Simulation summary

Compound; Space group; System; Theory; Volume per atom [Å3/atom]; experiment
carbon dioxide; Pbcn, #60; P = 1.5 GPa; rVV10; 13; CO2 (Pa-3) at ambient pressure: volume 14.82 Å³/atom (150 K, diffraction)
Nb₂SbO₇F; Cmmm, #65; (001)-plane biaxial strain: +1.5%; DFT-PBEsol; 12; -
YScGaN₃; Imm2, #44; -; DFT-PBEsol; 12; -
NaCl-type cadmium selenide; -; -; rSCAN; 23; CdSe (P63mc): volume 28.05 Å³/atom (diffraction)